Task: estimate the MACE-MPA-0 (machine-learned potential) result for AlGaSiO5 (space group Cmc21).
Answer: formation energy -2.6 eV atom⁻¹

Q: What does rMS-RPBEl give for an isolated sheet of lithium hexachloroiridate(IV) (space group R-3, rhombohedral) (2 layers)?
A: The density of states N(E) averaged over approximately EF ± 0.2 eV is 0.654 states/eV per atom, the spin polarization around the Fermi energy is -82.37 % and the maximum atom-resolved spin moment is 0.609 μB.

Task: estimate the HSE06 result for Cd4ZnSTe4 (space group R3m).
Answer: calculated Eg^dir 1.162 eV

Task: estimate the r2SCAN result for AgAu4In (space group C2, monoclinic).
Answer: density of states N(E) averaged over approximately EF ± 0.4 eV 0.290 states/eV per atom and ΔH_mix relative to Ag5In (R32) and Au5In (R32) -36.63 meV atom⁻¹

Task: estimate the TM result for a TiW2NbO8(010) slab (space group Imm2, orthorhombic) (6.9 Å film).
Answer: density of states N(E) averaged over approximately EF ± 0.2 eV 0.500 states/eV per atom

Q: What does r2SCAN give for a neutral zinc-site vacancy (8-fold site) in Ca2AgZn5 (space group P21/m, monoclinic) (32-atom cell)?
A: The average nearest-neighbor outward relaxation at the defect site is -0.011 Å and the maximum host-atom displacement Δr_max is 0.126 Å.

Task: estimate the PBEsol result for the (100) surface of HfCrN (space group P4/nmm) (9.3 Å film) (remark: doubtful).
Answer: magnetization M 0.2 μ_B/atom

Task: estimate the rev-vdW-DF2 result for InGaAl2Se6 (space group Cm, monoclinic).
Answer: Hill-averaged shear modulus GH 14.23 GPa, VRH Young's modulus 37.53 GPa, max. Γ phonon freq. (computed cell) 385.2 cm⁻¹, ΔH_mix relative to InAlSe3 (Cmc21) and GaAlSe3 (Cmc21) 3.888 meV atom⁻¹ and Poisson's ratio from the Hill-averaged bulk and shear moduli 0.318

Q: What does r2SCAN give for the (100) surface of HfMn2P2 (space group I4/mmm) (5.7 Å film)?
A: The electron work function is 4.4 eV.

Q: What does r2SCAN+SOC give for a neutral Ga-on-La antisite in La2PdZn4Ga3 (space group P-4m2) (30-atom cell)?
A: The density of states N(E) averaged over approximately EF ± 0.4 eV is 0.418 states/eV per atom.

Task: estimate the r2SCAN result for Zn substituting for Ti in anatase TiO2 (space group I41/amd) (1 in 10).
Answer: calculated widest band gap in the vicinity of the Fermi level 2.564 eV and calculated energy gap between occupied and unoccupied states 0.000 eV
In the lab, undoped TiO2 (anatase, I41/amd) shows a band gap of 3.2 eV (bulk).

Q: What does BLYP give for a BeHg5Te6(010) slab (space group Cm, monoclinic) (13.5 Å film)?
A: The valence band maximum below the vacuum level is 4.7 eV.

Task: estimate the HSE06 result for a neutral magnesium-on-cobalt antisite in tetragonal magnesium cobalt hydride (32-atom cell) (remark: doubtful: the moment doesn't fit the electron count, so bands are partly filled on this k-mesh).
Answer: calculated energy gap between occupied and unoccupied states 0.000 eV, cell spin magnetic moment 0.750 μB and maximum atom-resolved spin moment 0.180 μB

Q: What does N12 give for a neutral copper-site vacancy in Sc3HfCu2 (space group P4/mmm, tetragonal) (24-atom cell, from the pure elements) (remark: doubtful: it includes the strain energy of another functional's geometry)?
A: The formation energy is 1.2 eV.

Q: What does r2SCAN+SOC give for a neutral Hf vacancy in HfTa3C4 (space group I4/mmm) (32-atom cell, from the pure elements) (remark: doubtful: it includes the strain energy of another functional's geometry)?
A: The formation energy is 5.3 eV.

Task: estimate the HSE06+D3(BJ) result for a neutral chlorine-site vacancy (2-fold site) in osmium tetrachloride (space group Cmmm, orthorhombic) (30-atom cell).
Answer: calculated widest band gap in the vicinity of the Fermi level 1.418 eV, calculated energy gap between occupied and unoccupied states 1.418 eV, cell spin magnetic moment 1 μB and maximum atom-resolved spin moment 1.841 μB

Task: estimate the PBEsol result for the (100) surface of LaBiO2Te (space group I4mm) (8.1 Å film).
Answer: surface energy σ 0.8 J m⁻²

Task: estimate the HSE06 result for silver replacing copper in Cu2InAlTe4 (space group I-42m, tetragonal) (25% Ag).
Answer: unit-cell parameter a 6.188 Å, c 12.47 Å, doped-site bond distance d_avg, averaged over the 4 nearest neighbours 2.760 Å and ΔV_atom/V_atom 2.752 %

Task: estimate the DD-RSH-CAM result for calcium replacing yttrium in NaYPO4F (space group C2/m, monoclinic) (1 in 4).
Answer: calculated widest band gap in the vicinity of the Fermi level 6.841 eV, calculated energy gap between occupied and unoccupied states 2.491 eV, cell spin magnetic moment 1 μB and maximum atom-resolved spin moment 0.425 μB

Q: What does r2SCAN give for a (001)-oriented slab of Fe3Pt2 (about 9 Å thick ({100} on the underlying cubic axes))?
A: The electron work function is 4.6 eV.

Q: What does HSEsol give for a neutral Ni vacancy (6-fold site) in CuCo3Ni2S8 (space group R3m) (28-atom cell)?
A: The density of states N(E) averaged over approximately EF ± 0.4 eV is 0.349 states/eV per atom.

Task: estimate the HSE06 result for Bi3InTe6 (space group Cmc21).
Answer: atomic volume 36 A^3/atom

Task: estimate the r2SCAN result for Zr5NbFe3Zn3 (space group Cmm2, orthorhombic).
Answer: density of states N(E) averaged over approximately EF ± 0.4 eV 0.692 states/eV per atom, spin polarization around the Fermi energy 9.64 % and maximum atom-resolved spin moment 1.840 μB

Task: estimate the r2SCAN result for Ba2Mg3Pt2 (space group C2/m).
Answer: calculated VBM–CBM gap 0.0 eV

Task: estimate the PBEsol result for tungsten replacing vanadium in MgVO3 (space group Cmcm, orthorhombic) (1 in 8).
Answer: calculated energy gap between occupied and unoccupied states 0.170 eV

Task: estimate the PBEsol result for Ta3W5 (space group Im-3m, cubic).
Answer: K0 279 GPa

Q: What does HSE06 give for tungsten replacing vanadium in Ti2V2GeSi (space group P4mm, tetragonal) (1 in 8)?
A: The density of states N(E) averaged over approximately EF ± 0.4 eV is 0.400 states/eV per atom.

Task: estimate the HSE06 result for a PtNi2Ag3O6(010) slab (space group C2/m, monoclinic) (13.5 Å film).
Answer: magnetization M 0.2 μ_B/atom

Q: What does r2SCAN give for vanadium replacing cadmium in MgCdHgTe3 (space group P-4m2, tetragonal) (1 in 4)?
A: The cell spin magnetic moment is 2.999 μB and the maximum atom-resolved spin moment is 2.554 μB.

Q: What does PBEsol give for a neutral native oxygen interstitial in TiGe3O8 (space group P2/m, monoclinic) (48-atom cell, from the pure elements)?
A: The formation energy is 2.4 eV.

Q: What does HSE06 give for cobalt pyrophosphate (space group P21/c, monoclinic) (remark: not the ground state)?
A: The unit-cell parameter a is 4.505 Å, the cell parameter along the b axis is 9.843 Å and the c is 5.453 Å.
When it is measured, a = 4.488, b = 9.923, c = 5.339 Å (X-ray diffraction, on the paper's own axes).

Task: estimate the HSE06 result for cadmium replacing indium (site 3 of 3) in Ba2Mg3In4Al (space group P-4m2, tetragonal) (1 in 16).
Answer: density of states N(E) averaged over approximately EF ± 0.4 eV 0.380 states/eV per atom